Simulation summary

Formula & Symmetry & Functional & Remark & Result & measured \\
\hline
Ca2YFe6As6 & I4/mmm, No. 139 & r2SCAN & - & formation energy -0.59 eV per atom & - \\
IrSbTe4 & Pc & r2SCAN+rVV10 & - & volume 27.7 Å³ per atom & - \\
ErY3Cu4Ge4 & P-3m1, No. 164 & r2SCAN+rVV10 & - & density 7.19 g/cm³; energy above competing phases 26 meV/atom; states at Fermi level 0.39 per eV per atom & - \\
ZrTaN3 & Ibca, No. 73 & r2SCAN & - & formation energy -1.54 eV per atom & - \\
La2Yb2Te5 & P21/m, No. 11 & r2SCAN+rVV10 & - & density 6.97 g/cm³; energy above competing phases 33 meV/atom; cohesive energy 4.66 eV/atom; states at Fermi level 0.40 per eV per atom & - \\
Ni2GaAlS5 & P63mc, No. 186 & r2SCAN & - & theoretical least direct gap 1.49 eV & - \\
SrMn3O4 & C2/m, No. 12 & r2SCAN+U & - & net magnetic moment 0.00 μB per atom & - \\
Na3BI6 & C2/m & r2SCAN & - & shear modulus 4 GPa; Young's modulus 11 GPa & - \\
FeSi (iron monosilicide) & P21/c, No. 14 & r2SCAN & - & bulk modulus 198 GPa & FeSi (B20, P213): bulk modulus 184.7 GPa (powder, 300 K, X-ray diffraction in diamond anvil cell) \\
ThC (thorium monocarbide) & Cmcm, No. 63 & r2SCAN & - & density 10.45 g/cm³; energy above competing phases 110 meV/atom; cohesive energy 7.08 eV/atom; states at Fermi level 0.41 per eV per atom & ThC (Fm-3m): density 10.64 g/cm³ (X-ray density), cohesive energy 1435 kJ/mol (heats of formation) \\
Zr4Ta2Mn7 & R-3m & r2SCAN & the magnetic order is undecided & largest atomic moment 3.19 μB; magnetisation 0.14 T; size of the spin polarisation at Fermi level 4 % & - \\
WOs3 & P-6m2, No. 187 & r2SCAN & - & volume 14.5 Å³ per atom & - \\